MoSbTi (space group #139)
functional: DFT (r2SCAN)
E_f: -0.12 eV atom⁻¹

B4IrNb3 (space group #187)
functional: DFT (r2SCAN)
K_0: 278 GPa

scandium sesquiselenide (space group #70)
functional: hybrid DFT (HSE06)
calculated E_g (direct): 1.47 eV
calculated electronic band gap E_g with SOC included: 1.30 eV
expt.: band gap 2.13 eV

BaGeO5Si (space group #33), carriers: electrons
functional: HSE06 with spin-orbit coupling where it matters, at 300 K
m*_DOS,e (HSE06): 0.48 m₀

2H-tantalum disulphide
functional: r2SCAN+rVV10
shear elastic modulus: 35 GPa
Young's modulus: 86 GPa

SbSeSi (space group #52)
functional: r2SCAN+rVV10
E_f: -0.21 eV atom⁻¹

glaserite-type K3O8ScV2
functional: DFT (r2SCAN)
cell volume per atom: 15.2 A^3/atom
expt.: volume 15.36 Å³/atom (293 K, diffraction)

F10MoTe (space group #4)
functional: G0W0 with spin-orbit coupling
calculated E_g: 5.83 eV

YMg3BeB27 (space group Cm)
functional: DFT (r2SCAN)
calculated E_g: 1.15 eV

Mn2Rh2Sb (space group #164)
functional: DFT (r2SCAN)
net magnetization: 0.00 μB per atom

MoO6Zr2 (space group #2)
functional: r2SCAN+U
cell volume per atom: 11.4 A^3/atom

Ba4CrMn4O28P7 (space group #1)
functional: r2SCAN+U
remark: the magnetic order is undecided
maximum local moment m_max: 4.20 μ_B
magnetisation μ_0M: 0.02 T
ferromagnetic stabilization energy relative to the lowest competing magnetic order: -11 meV per magnetic atom

Mg10Sb2Te7 (space group #5)
functional: derived from HSE06, and from the study of doping limits (r2SCAN+rVV10, against HSE06's band edges)
separation of the n-type and p-type Fermi-level pinning energies: 0.57 eV

delafossite copper tantalum nitride (space group #166)
functional: DFT (r2SCAN)
net magnetization: 0.00 μB per atom

H2MgO4Pt (space group #12)
functional: DFT (r2SCAN)
shear elastic modulus: 43 GPa
Young's modulus: 115 GPa

Al2CoLa(010) surface (space group #63)
functional: RPBE
remark: on (010), next to Al and La
dissociation barrier of adsorbed N2 (RPBE): 0.71 eV
RPBE energy of the N2 dissociation transition state relative to the gas-phase molecule and clean surface: -0.05 eV
final-state energy E_FS for N2 dissociation (adjacent fragments, RPBE): -2.12 eV